Calculations on the (011) monoclinic ZrHfO surface [P2$_{1}$/c, no. 14] with r2SCAN meta-GGA yield a work function of 2.75 eV.
With DFT (PBEsol), we obtain for the (201) surface of Ac2InGe2 [P4/mbm] a work function of 3.24 eV.
With r2SCAN meta-GGA, we obtain for hexagonal Cd$_{2}$Sc [P6$_{2}$22, no. 180] a density of 6.79 g/cm³, an energy above competing phases of 136 meV/atom, a cohesive energy of 2.20 eV/atom and a states at Fermi level of 0.75 per eV per atom.
With HSE06 hybrid DFT, we obtain for SrMg3GeN4 [P42/m] a computed least direct gap of 3.42 eV.
Calculations on monoclinic InKSb$_{4}$ [C2, no. 5] with r2SCAN+rVV10 yield a shear modulus of 11 GPa and a Young's modulus of 27 GPa.
Calculations on the (10-1) surface of LiAlGe6 [P-1] with r2SCAN+rVV10 yield a surface energy of 1.11 J/m2.
Calculations on PtZr4N3 [P63/mmc] with r2SCAN meta-GGA yield a bulk modulus of 223 GPa.
With r2SCAN with the coupling to phonons, we obtain for TiNbB4 [P6/mmm] (spin-orbit: if heavy) a Sommerfeld coefficient γ in r2SCAN, with any correction for spin-orbit coupling of 4.34 mJ/(mol K²).
Calculations on rhombohedral Cd$_{4}$HgTe$_{5}$ [R3m, no. 160] with HSE06+D3 yield a computed least direct gap of 1.13 eV, a density of 6.38 g/cm³ and an energy above competing phases of 2 meV/atom. In experiments on Cd4HgTe5 (alloy, F-43m), the band gap is 1.05 eV (300 K, optical transmission).
Calculations on hexagonal Hf$_{6}$Sr$_{2}$BaN$_{9}$ [P6$_{3}$/mmc, no. 194] with r2SCAN meta-GGA yield a width of the clear window above the lowest plasmon of 0.00 eV, a width of the hyperbolic range of photon energy of 0.00 eV, a chroma C* of 34, a lightness L* of 34, a redness a* of 26 and a yellowness b* of -22.
Calculations on NbFeSb [F-43m] with r2SCAN meta-GGA yield a lattice thermal conductivity along a at 300 K by the Boltzmann equation in r2SCAN of 30.50 W/(m K), a lattice thermal conductivity along b at 300 K by the Boltzmann equation in r2SCAN of 30.50 W/(m K), a lattice thermal conductivity along c at 300 K by the Boltzmann equation in r2SCAN of 30.50 W/(m K), a free path beyond which half of the heat is carried at 300 K by the Boltzmann equation in r2SCAN of 53.7 nm, a mean lattice thermal conductivity with one isotope of each element at 300 K by the Boltzmann equation in r2SCAN of 30.83 W/(m K) and a share of the heat-carrying phonons' scattering that is by four-phonon collisions at 300 K by the Boltzmann equation in r2SCAN of 3.2 %. Experiment gives NbFeSb (F-43m) a thermal conductivity of 17.3 W/(m K) (polycrystal, 99% dense, 295 K, less the electrons' part, laser flash) and a thermal conductivity of 17 W/(m K) (polycrystal, 295 K).
With r2SCAN meta-GGA, we obtain for tetragonal GeSi$_{4}$O$_{2}$S$_{4}$ [I$\bar{4}$m2, no. 119] a bulk modulus of 42 GPa.
Calculations on the (0001) surface of Y4P2S [R-3m] with r2SCAN meta-GGA yield a surface energy of 0.85 J/m2.
With HSE06 hybrid DFT, we obtain for cubic CrTl$_{2}$LiF$_{6}$ [Fm$\bar{3}$m, no. 225] a volume of 14.4 Å³/atom.
With r2SCAN meta-GGA, we obtain for rhombohedral BeTi$_{3}$B$_{5}$ [R32, no. 155] a bulk modulus of 234 GPa.
Calculations on Ba6Gd2Te3O18 [R-3m] with r2SCAN meta-GGA (remark: the magnetic order is undecided) yield a largest atomic moment of 6.81 μB, a magnetisation of 0.00 T and a lead of parallel spins over the best other order of 0.0 meV per magnetic atom.
Calculations on Ca3Sc4O8 [R-3m] with r2SCAN meta-GGA yield a formation energy of -3.37 eV/atom.
With r2SCAN meta-GGA, we obtain for MgZnCl4 [I41cd] a density of 2.32 g/cm³, an energy above competing phases of 57 meV/atom and a cohesive energy of 3.11 eV/atom.
With r2SCAN meta-GGA, we obtain for tetragonal InMg$_{2}$H$_{2}$ [I4/mmm, no. 139] (spin-orbit: if heavy) a resistivity at 300 K of a square wire 8 nm wide in r2SCAN, with any correction for spin-orbit coupling of 13.7 μΩ cm.
With r2SCAN+U, we obtain for rhombohedral CoCrB$_{2}$O$_{6}$ [R$\bar{3}$, no. 148] (temperature: 300) (remark: without scattering by spins) a lattice thermal conductivity in its best direction at 300 K by the Boltzmann equation in r2SCAN+U of 48.88 W/(m K), a mean lattice thermal conductivity with one isotope of each element at 300 K by the Boltzmann equation in r2SCAN+U of 47.51 W/(m K), a lattice thermal conductivity along a at 300 K by the Boltzmann equation in r2SCAN+U of 48.88 W/(m K), a lattice thermal conductivity along b at 300 K by the Boltzmann equation in r2SCAN+U of 48.88 W/(m K) and a lattice thermal conductivity along c at 300 K by the Boltzmann equation in r2SCAN+U of 42.80 W/(m K).
With HSE06 hybrid DFT, we obtain for Ruddlesden-Popper Hf$_{2}$Sr$_{3}$O$_{7}$ [Cmc2$_{1}$, no. 36] a computed least direct gap of 5.84 eV.
With r2SCAN meta-GGA, we obtain for Ba3Te2O9 [P63/mmc] a shear modulus of 36 GPa and a Young's modulus of 93 GPa.
Calculations on monoclinic V$_{2}$AgLuTe$_{4}$ [P2$_{1}$/m, no. 11] with r2SCAN meta-GGA yield a bulk modulus of 46 GPa.
Calculations on WO3 [P-421c] with a learned potential, harmonic, on a structure that the potential relaxed and DFT didn't yield a lowest optical phonon at Γ (negative if imaginary) by a learned potential of 54 cm⁻¹, a highest phonon at Γ without the LO shift by a learned potential of 1083 cm⁻¹, a lowest phonon among the waves that double the cell (negative if imaginary) by a learned potential of 53 cm⁻¹, a most imaginary phonon (negative, or 0 if there is none) by a learned potential of 0 cm⁻¹, a top of the phonon spectrum by a learned potential of 1083 cm⁻¹ and a mean phonon frequency by a learned potential of 413 cm⁻¹.
Calculations on cubic AlInNb$_{6}$ [Pm$\bar{3}$, no. 200] with r2SCAN meta-GGA yield a volume of 18.0 Å³/atom.
Calculations on cubic Sn$_{4}$Ru$_{3}$Sb$_{3}$ [Im$\bar{3}$m, no. 229] with r2SCAN+rVV10 yield a density of 9.26 g/cm³, an energy above competing phases of 4 meV/atom and a cohesive energy of 4.47 eV/atom.
Calculations on the (021) orthorhombic BiCdSr$_{2}$As surface [Cmc2$_{1}$, no. 36] with r2SCAN+rVV10 (remark: may be polar) yield a surface energy of 0.75 J/m2.
Calculations on the (010) orthorhombic Sc$_{2}$AgTlTe$_{4}$ surface [Cmcm, no. 63] with r2SCAN meta-GGA yield an ionization potential of 4.29 eV.
Calculations on the (210) monoclinic VTiSrTl$_{5}$S$_{8}$ surface [P2, no. 3] with r2SCAN+rVV10 (remark: may be polar) yield a surface energy of 0.40 J/m2.
Calculations on monoclinic Ga$_{3}$CuZr$_{2}$ [Cm, no. 8] with r2SCAN meta-GGA yield a formation energy of -0.60 eV/atom.
With r2SCAN meta-GGA, we obtain for hexagonal tantalum carbide (TaC) [P6$_{3}$/mmc, no. 194] a resistivity times mean free path of 20.4 10⁻¹⁶ Ω m², a resistivity times mean free path, along the best axis of 17.7 10⁻¹⁶ Ω m², a resistivity times mean free path, along the worst axis of 29.1 10⁻¹⁶ Ω m² and a spin polarisation of the current, negative for the minority spin of 0.00 %.
Calculations on cubic BiNa$_{3}$Se$_{3}$ [I$\bar{4}$3m, no. 217] with DD-r2SCANH with spin-orbit coupling yield a computed band gap of 2.65 eV.